Ra2CaF6 [P-3] / r²SCAN / mean atomic volume: 17 Å3/atom
orthorhombic NiGe [Pnma] / GGA-PBEsol / mean atomic volume: 13 Å3/atom [experiment: volume = 13.40 Å³/atom (diffraction)]